Calculated properties

NaNi3O5 (Pnma) / r2SCAN meta-GGA / shear modulus μ 68 GPa / Young's modulus E 175 GPa
Co2TiSi (Fm-3m) / r2SCAN meta-GGA / shear modulus μ 117 GPa / Young's modulus E 298 GPa
CsCl-type FeSi / r2SCAN meta-GGA / shear modulus μ 139 GPa / Young's modulus E 355 GPa; vs observed: FeSi (P213): shear modulus = 116.5 GPa (ultrasonic interferometry with synchrotron X-rays), Young's modulus = 312 GPa (polycrystal, 273 K, flexural resonance)
Ti2GeN (P63/mmc) / r2SCAN meta-GGA / shear modulus μ 95 GPa / Young's modulus E 242 GPa
InV2O5 (Cmcm) / r²SCAN+U / shear modulus μ 65 GPa / Young's modulus E 174 GPa
NaAgCdS2 (P2/m) / r²SCAN+rVV10 / shear modulus μ 18 GPa / Young's modulus E 46 GPa
Cd2MnTe3 (P3m1) / r²SCAN+rVV10 / shear modulus μ 13 GPa / Young's modulus E 35 GPa
SrY2O4 (Pnma) / r2SCAN meta-GGA / shear modulus μ 68 GPa / Young's modulus E 173 GPa; vs observed: shear modulus = 64 GPa (polycrystal, 99% dense, ultrasonic pulse-echo), Young's modulus = 162 GPa (orthorhombic)
V2GaC (P63/mmc) / r2SCAN meta-GGA / shear modulus μ 133 GPa / Young's modulus E 322 GPa
HfNi2B2 (C2/c) / r2SCAN meta-GGA / shear modulus μ 117 GPa / Young's modulus E 300 GPa
chalcopyrite MgSnAs2 (I-42d) / r2SCAN meta-GGA / shear modulus μ 25 GPa / Young's modulus E 65 GPa
Mn2Co (Imma) / r2SCAN meta-GGA / shear modulus μ 84 GPa / Young's modulus E 204 GPa
Mg6RuO8 (Fm-3m) / r2SCAN meta-GGA / shear modulus μ 100.1 GPa / Young's modulus E 244 GPa
(NH4)2S5 (P21/c) / r²SCAN+rVV10 / shear modulus μ 8 GPa / Young's modulus E 21 GPa
angelellite (Fe4O3(AsO4)2) (P-1) / r²SCAN+U / shear modulus μ 66 GPa / Young's modulus E 169 GPa
MgHg2CdTe4 (I-42m) / r²SCAN+rVV10 / shear modulus μ 13 GPa / Young's modulus E 35.7 GPa